Compound & Space group & Theory & Lattice thermal conductivity estimated with the Slack equation at room temperature [W/(m K)] & measured \\
\hline
hexagonal RbKTe$_2$ & P6$_3$/mmc, no. 194 & Slack's formula on r2SCAN+rVV10's elastic constants & 0.6 & - \\
cubic Tl$_4$Al$_3$Ge$_3$O$_{12}$Cl & P$\bar{4}$3n, no. 218 & Slack's formula on r2SCAN's elastic constants & 0.6 & - \\
monoclinic LiSi$_6$As$_3$ & Cc, no. 9 & Slack's formula on r2SCAN's elastic constants & 6.6 & - \\
trigonal SrZn$_2$P$_2$ & P$\bar{3}$m1, no. 164 & Slack's formula on r2SCAN's elastic constants & 16.8 & - \\
orthorhombic BaBiO$_2$I & Cmcm, no. 63 & Slack's formula on r2SCAN's elastic constants & 1.7 & - \\
Zr3Ni3Sb4 & I-43d & Slack's formula on r2SCAN's elastic constants & 6.4 & thermal conductivity 4.588 W/(m K) (300 K) \\
LuOI & R-3m & Slack's formula on r2SCAN+rVV10's elastic constants & 2.4 & - \\
rhombohedral Be$_3$Al$_3$C$_3$N & R3m, no. 160 & Slack's formula on r2SCAN's elastic constants & 72.4 & - \\
orthorhombic MgB$_2$C$_2$ & Pbcn, no. 60 & Slack's formula on r2SCAN's elastic constants & 17.3 & - \\
rhombohedral La$_2$CoGaO$_6$ & R$\bar{3}$, no. 148 & Slack's formula on PBEsol's elastic constants & 1.9 & - \\
trigonal LiLuMgN$_2$ & P3m1, no. 156 & Slack's formula on r2SCAN's elastic constants & 53.3 & - \\
monoclinic ZnBeB$_2$O$_5$ & P2$_1$/c, no. 14 & Slack's formula on r2SCAN's elastic constants & 5.4 & - \\